We ran DFT (PBEsol) on orthorhombic barium strontium copper antimonide (BaSrCuSb2) (space group Cmc2_1) (remark: without LO-TO splitting) and found that its highest phonon wavenumber at q = 0 (without LO–TO splitting) is 168 cm-1. We ran DFT (PBEsol) on monoclinic Li2SnGeSe4 (space group Cm) and found that its mean atomic volume is 23.3 Å3/atom. When orthorhombic RbO2Cl (space group Cmcm) (biaxial ε_∥ = -0.5%, (001) plane) is calculated with N12-SX, the calculated band gap is 4.38 eV. When rhombohedral MgZnSSe (space group R3m) is calculated with DFT (r2SCAN), the lattice parameter a is 4.002 Å, the c-axis lattice parameter is 39.37 Å, the theoretical density is 3.662 g cm⁻³, the nearest-neighbor distance averaged over all atoms is 2.417 Å, the minimum first-shell distance around Se is 2.446 Å and the distance from Se to its farthest first-shell neighbor is 2.579 Å. We ran GFN1-xTB (tight binding) on orthorhombic BAl3P2As2 (space group Pmm2) and found that its shear modulus (VRH average) is 28.99 GPa, its modulus of elasticity (Hill average) is 77.91 GPa, its polycrystalline Poisson's ratio ν (Hill average) is 0.344, its empirical Vickers hardness estimate is 4.377 GPa, its polycrystalline longitudinal sound velocity is 6.079 km/s and its speed of sound (shear waves, polycrystal) is 2.965 km/s. We ran hybrid DFT (HSE06) on Ti3SnO8 (space group P-43m) and found that its calculated minimum vertical band gap is 4.073 eV. When tetragonal Nb-Au compound NbAu4 (space group I4/m) is calculated with HISS, the bulk elastic modulus is 180 GPa. When monoclinic HfZrS2Te2 (space group Cm) (+2% biaxial strain in (100), no Poisson relaxation) is calculated with HSE06+D3(BJ), the calculated minimum vertical band gap is 0.835 eV, the energy relative to the unstrained structure is 7.742 meV per atom and the mean in-plane stress σ_∥ (positive = tensile) is 2.417 GPa. When trigonal titanium tin sulfide (Ti2Sn3S10) (space group P-3m1) is calculated with DFT-LDA (remark: doubtful: the gap is so narrow that the bands may be crossed or inverted), the calculated band gap is 0.04 eV. When cubic Ti-Mo-Cu compound Ti2MoCu (space group Fm-3m) is calculated with EAM (force field) (remark: without LO-TO splitting), the highest phonon wavenumber at q = 0 (without LO–TO splitting) is 240 cm-1. When hexagonal Mg-Pd compound Mg5Pd (space group P-62m) is calculated with DFT (PBEsol), the DOS within ~0.2 eV of E_F is 0.376 states/eV per atom. We ran DFT (PBEsol) on YSc3Cu4 (space group P4/mmm) and found that its elastic constant C33 is 134.7 GPa, its elastic constant C44 is 42.56 GPa, its polycrystalline Poisson's ratio ν (Hill average) is 0.315, its polycrystalline longitudinal sound velocity is 5.014 km/s, its speed of sound (shear waves, polycrystal) is 2.608 km/s and its elastic-constant Debye temperature T_D is 335.2 K. When monoclinic copper lead arsenide (CuPb2As3) (space group Cc) is calculated with HISS+SOC, the calculated band gap is 0.00 eV. We ran GW (G₀W₀@r2SCAN) on K2CaBr4 (space group C2/m) and found that its calculated band gap is 6.83 eV. When Cd4Te3Se (space group P-43m) is calculated with DFT-LDA, the CBM effective mass is 0.05 m_e. We ran PET-OMAD-S (machine-learned potential) on tetragonal Au2ZnAsS4 (space group I-42m) and found that its enthalpy of formation is -0.06 eV atom⁻¹. We ran hybrid DFT (HSE06) on tetragonal molybdenum palladium nickel germanide (MoPdNi2Ge2) (space group P4mm) (uniaxial strain ε = -0.5% along [001]) and found that its calculated band gap is 0.00 eV. We ran DFT (r2SCAN) on ScZrRuPt (space group F-43m) and found that its theoretical density is 10.27 g cm⁻³, its nearest-neighbor distance averaged over all atoms is 2.832 Å, its lattice parameter a is 6.540 Å and its mean bond length between the Pt site and its 8 nearest neighbours is 2.832 Å. When Mg3BN3 (space group P4/mmm) is calculated with DFT (r2SCAN), the mean atomic volume is 10.7 Å3/atom. Measurements on Mg3BN3 (P63/mmc) find a volume of 12.46 Å³/atom (diffraction). When tetragonal Ag2SI4 (space group I4/m) is calculated with EV93, the calculated minimum vertical band gap is 1.581 eV. We ran hybrid DFT (HSE06) on cubic lanthanum scandium sulfide (LaSc3S4) (space group Pm-3m) and found that its enthalpy of formation is -1.95 eV atom⁻¹. When trigonal RbNaTeCl6 (space group P312) is calculated with DFT-LDA, the CBM effective mass is 1.11 m_e. When orthorhombic barium calcium beryllium antimonide (BaCaBeSb2) (space group Cmc2_1) is calculated with DFT (PBEsol), the mean atomic volume is 28.9 Å3/atom. We ran AM05 on rhombohedral palladium ruthenium fluoride (PdRuF6) (space group R-3) (biaxial ε_∥ = +1%, (0001) plane) and found that its calculated band gap is 0.00 eV. When hexagonal tantalum aluminum boride (TaAlB4) (space group P6/mmm) is calculated with DFT (r2SCAN) (remark: without LO-TO splitting), the highest phonon wavenumber at q = 0 (without LO–TO splitting) is 973 cm-1. We ran BLYP on Ti2Ir3Al (space group P4/mmm) (remark: doubtful: it includes the strain energy of another functional's geometry) and found that its enthalpy of formation is -0.95 eV atom⁻¹. We ran r2SCAN-L on trigonal tantalum niobium vanadium carbide (TaNbV2C2) (space group P3m1) (remark: doubtful: it includes the strain energy of another functional's geometry) and found that its enthalpy of formation is -0.54 eV atom⁻¹. When orthorhombic Y-Co-Sn compound YCoSn2 (space group Cmcm) is calculated with hybrid DFT (HSE06), the calculated band gap is 0.00 eV. We ran hybrid DFT (HSE06) on AgF3 (space group R-3c) (remark: doubtful) and found that its calculated band gap is 0.00 eV. We ran TASK on BaCaS2 (space group R-3m) and found that its calculated band gap is 3.54 eV. When tetragonal Y-Ag-Zn compound Y3AgZn2 (space group P4/mmm) is calculated with vdW-DF2, the DOS within ~0.4 eV of E_F is 0.955 states/eV per atom. We ran hybrid DFT (HSE06) on rhombohedral aluminum silicide (Al6Si5) (space group R-3c) (-2.4% biaxial strain in (0001), no Poisson relaxation) and found that its nearest-neighbor distance averaged over all atoms is 2.421 Å, its minimum first-shell distance around Si is 2.352 Å and its distance from Si to its farthest first-shell neighbor is 2.560 Å.